Simulation summary

HfSnSeS3 (C2/m) was studied in GGA-PBEsol (remark: doubtful: it includes the strain energy of another functional's geometry), where its Sn2SeS3–Hf2SeS3 mixing energy (P-3m1 endmembers as reference) equals 52.33 meV per atom.
In experiments on HfSiO4 (I41/amd), the volume is 10.73 Å³/atom (diffraction). Within DFT-LDA, HfSiO4 (Cmmm) is found to have an atomic volume of 10 Å³ per atom.
Within r²SCAN, TlIn2P3(11-20) (P3m1) (4.2 Å film) is found to have a conduction band minimum below the vacuum level of 3.6 eV.
In experiments on ZnS (F-43m), the formation enthalpy is -206 kJ/mol (298 K, thermochemical tables). zincblende ZnS (F-43m) was studied in GGA-PBEsol, where its formation enthalpy equals -0.8 eV atom⁻¹.
Within DFT-LDA, NaZn2Ga2(100) (I4/mmm) (4.0 Å film) is found to have a vacuum work function of 3.9 eV.
GaAlPSb (R3m) was studied in GGA-PBEsol, where its unit-cell parameter a equals 4.086 Å, its unit-cell parameter c equals 20.43 Å, its crystal density equals 4.206 g/cm3, its mean nearest-neighbor separation equals 2.496 Å and its separation of the closest pair of atoms equals 2.467 Å.
A neutral interstitial O atom (O_i) in MgCd5S3Se3 (P3m1) (36-atom cell, from the pure elements) was studied in GGA-PBE, where its E_f equals 0.0 eV.
Within vdW-DF-cx, a neutral W-on-Mo antisite defect (W_Mo) (site 2 of 3) in ordered W0.25Mo0.75S2 (Pmm2) (24-atom cell, from the pure elements) (remark: doubtful: it includes the strain energy of another functional's geometry) is found to have an E_f of 0.2 eV.
The (100) surface of Sr2Ca2SiGe (Pmn21) (4.9 Å film) was studied in GGA-PBEsol, where its vacuum work function equals 2.1 eV.
In the lab, bulk ZnGeN2 (orthorhombic, Pna21) shows a band gap of 3.3 eV. Within HSE06@PBE, orthorhombic ZnGeN2(100) (Pna2_1) (13.8 Å film) is found to have a calculated electronic band gap of 2.2 eV.
Cs2Se3(100) (Cmc2_1) (8.1 Å film) was studied in PBE0@PBE, where its calculated smallest direct gap equals 2.711 eV.
ordered Al0.25Ga0.75As(010) (Cm) (4.0 Å film) was studied in HSE06@PBE, where its VBM depth below vacuum equals 6.0 eV.
Al3B2P2As3(11-20) (R3m) (3.7 Å film) was studied in GGA-PBEsol, where its VBM depth below vacuum equals 5.5 eV.
Within PET-OMAD-S+D3(BJ) (machine-learned potential), ordered Cd0.5Zn0.5Se (R3m) is found to have a formation enthalpy of -0.5 eV atom⁻¹.
NaLi2Ga3S3Se3 (P31m) was studied in GGA-PBE, where its incompressibility equals 49 GPa.
Within PBE+D3(BJ), Ga3Al3As2PSb3 (P31m) is found to have a formation enthalpy of -0.2 eV atom⁻¹.
Within r²SCAN, Si substituting for As in Ga4P3As (R-3m) (1 in 4) (remark: doubtful: it includes the strain energy of another functional's geometry) is found to have an energy of substitution of 1.2 eV.
Within PET-OMAD-S (machine-learned potential), PbGeSi6C6Sn2 (Pm) (remark: doubtful: the cell and its end members may not have kept one structure) is found to have a GeSi3C3Sn–PbSi3C3Sn mixing energy (Pm endmembers as reference) of 21.68 meV per atom.
Within HSE06@PBE, a neutral S-on-W antisite in a sheet of WSSe (36-atom cell) is found to have a calculated largest gap near EF of 1.007 eV, a calculated energy separation between the highest filled and lowest empty states of 0.543 eV, a total spin moment ms of the cell of 2 μ_B and a largest atomic spin magnetic moment of 0.120 μ_B.
Fe2As(100) (P4/nmm) (7.1 Å film) was studied in GGA-PBEsol, where its mean nearest-neighbor separation equals 2.398 Å, its vertical distance between the film's topmost and bottommost nuclei equals 6.143 Å and its separation of the closest pair of atoms equals 2.365 Å.
ilmenite-type MgGeO3(11-20) (7.4 Å film) was studied in DFT-LDA, where its conduction band minimum below the vacuum level equals 4.6 eV.
Experiment gives CrB4 (Immm) a volume of 7.45 Å³/atom (diffraction). CrB4 (Immm) was studied in SevenNet-0 (machine-learned potential), where its atomic volume equals 7 Å³ per atom.
Rh2CdSn(110) (Fm-3m) (6.8 Å film) was studied in PET-OMat-S (machine-learned potential), where its E_surf equals 1.0 J/m2.
Within GGA-PBEsol, TiMoN2 (P-3m1) (remark: doubtful: it includes the strain energy of another functional's geometry) is found to have a formation enthalpy of -1.2 eV atom⁻¹.
Sr2TiMnO6 (Fm-3m) was studied in GGA-PBE (remark: not the ground state), where its largest atomic spin magnetic moment equals 2.658 μ_B.
Al2NP (P3m1) was studied in GGA-PBE, where its formation enthalpy equals -0.7 eV atom⁻¹.
Within optB88-vdW, Se substituting for S in CoS2 (Pa-3) (12.5% Se) is found to have a DOS near EF (about ±0.4 eV) of 0.600 states/eV per atom, a spin polarization near the Fermi level of 16.38 % and a largest atomic spin magnetic moment of 0.806 μ_B.
Ag(001) (Fm-3m) (12.4 Å film) was studied in DFT-LDA, where its DOS near EF (about ±0.2 eV) equals 0.276 states/eV per atom.
Within PBE+D3(BJ), InSbSe3 (R3m) is found to have an atomic volume of 26 Å³ per atom.
Within GGA-PBEsol, ordered Ge0.5Si0.5O2(010) (P2_12_12) (9.4 Å film) is found to have a conduction band minimum below the vacuum level of 4.5 eV.
Within GGA-PBE, TiNbCN (P4/mmm) (remark: without LO-TO splitting) is found to have a highest optical phonon frequency at Γ of 583 cm⁻¹.
Within r²SCAN, thortveitite-type Mn2V2O7(110) (5.1 Å film) (remark: doubtful: it includes the strain energy of another functional's geometry) is found to have an E_surf of 0.6 J/m2.